Computed values

When a thin film exposing the (100) face of Pt<sub>2</sub>Pd<sub>3</sub> (slab thickness ca. 8 Å, Miller indices {211} in the underlying cubic lattice, Ru substitution at the outermost Pd positions) is calculated with WC, the density of states N(E) averaged over approximately E<sub>F</sub> ± 0.2 eV is 1.583 states/eV per atom, the degree of spin polarisation around E<sub>F</sub> is -9.36 % and the highest spin moment of any atom is 1.050 Bohr magnetons.
We ran rigid-ion Morse (force field) on orthorhombic ordered Zr<sub>0.75</sub>Ti<sub>0.25</sub>O<sub>2</sub> [C222] and found that its θ<sub>D</sub> from the mean sound velocity is 546.6 K.
We ran GGA-PBE on the (111) surface plane of cubic LaIn<sub>3</sub> [Pm-3m] (8.3 Å thick film) and found that its calculated band gap E<sub>g</sub> is 0.00 eV. When bulk LaIn3 (Pm-3m) is measured, the band gap is 0 eV (a metal, no gap).
We ran GGA-PBE on a thin film exposing the (11-20) face of NiAl (slab thickness ca. 8 Å, Miller indices {110} in the underlying cubic lattice, Sn substitution at the outermost Al positions) and found that its density of states N(E) averaged over approximately E<sub>F</sub> ± 0.2 eV is 0.720 states/eV per atom.
When Ba2AgO6I [Fm-3m] is calculated with GGA-PBEsol, the unit-cell parameter a is 8.417 Å.
When a freestanding sheet of rhombohedral BiSbSTe<sub>2</sub> [R3m] (2 monolayers) is calculated with PBE+D3 (remark: doubtful), the ionization potential (IP) is 4.67 eV.
When the (10-10) surface plane of wurtzite BN (6.6 Å thick film) is calculated with r2SCAN meta-GGA, the E<sub>surf</sub> is -0.47 J m⁻².
We ran PET-OMat-S (machine-learned potential) on monoclinic Ga<sub>3</sub>Al<sub>3</sub>N<sub>2</sub>P<sub>4</sub> [Cm] and found that its formation enthalpy is -0.42 eV atom⁻¹.
When MgO is calculated with GGA-PBE, the calculated direct band gap is 4.488 eV. In the lab, it shows a band gap of 7.8 eV.
We ran r2SCAN meta-GGA on Pt (remark: doubtful) and found that its density of states N(E) averaged over approximately E<sub>F</sub> ± 0.4 eV is 1.445 states/eV per atom.
We ran GGA-PBE on a neutral Se vacancy (site 4 of 4) in monoclinic ordered Sn<sub>0.25</sub>Ge<sub>0.75</sub>Se [Pm] (32 atoms per supercell, pure elements as reference) (remark: doubtful: it includes the strain energy of another functional's geometry) and found that its defect formation energy is 2.06 eV.
When the (11-20) surface plane of rhombohedral ordered PbS<sub>0.5</sub>Se<sub>0.5</sub> [R-3m] (8.5 Å thick film) is calculated with HSE06 hybrid DFT, the calculated band gap E<sub>g</sub> is 1.79 eV. Experimentally, bulk PbS0.5Se0.5 (alloy, Fm-3m) has a band gap of 0.33 eV (300 K).
We ran GGA-PBE on In2Al2P3As [Amm2] and found that its unit-cell parameter a is 4.089 Å, its b-axis lattice constant is 8.151 Å, its unit-cell parameter c is 11.58 Å, its theoretical density is 3.885 g/cm3, its mean nearest-neighbour (NN) spacing is 2.456 Å and its average bond length from In to its 4 closest atoms is 2.581 Å.
We ran r2SCAN meta-GGA on the (010) surface of TaNbO5 [P21/m] (9.6 Å film) and found that its electron affinity χ is 3.93 eV.
When a Ga atom occupying a Si lattice site in tetragonal MoGeSi [I4mm] (substituted fraction x = 1/9) is calculated with GGA-PBEsol (remark: doubtful), the density of states N(E) averaged over approximately E<sub>F</sub> ± 0.4 eV is 0.207 states/eV per atom.
When a neutral Mo vacancy in a sheet of MoSTe (+1% in-plane biaxial strain, 36-atom supercell) is calculated with HSE06 hybrid DFT (remark: doubtful), the calculated maximum gap around the Fermi energy is 0.469 eV.